Calculated properties

| Crystal | Symmetry | Functional | Result | measured |
|---|---|---|---|---|
| YBiCr2O8 | F222 | r2SCAN+U | largest atomic moment 0.83 μB; magnetisation 0.14 T; lead of parallel spins over the best other order 7 meV per magnetic atom | - |
| Cs2MgMnF6 | P4/mmm | HSE06 | net moment 0.0 μB per atom | - |
| ordered Mg0.5Zn0.5O | R-3m | HSE06 | calculated least direct gap 4.83 eV; density 5.31 g/cm³; energy above competing phases 64 meV/atom | Mg0.5Zn0.5O (alloy, P63mc): band gap = 4.5 eV (film) |
| NiSe6Cl2 | P-1 | r2SCAN+rVV10 | density 4.44 g/cm³; energy above competing phases 108 meV/atom; cohesive energy 2.91 eV/atom | - |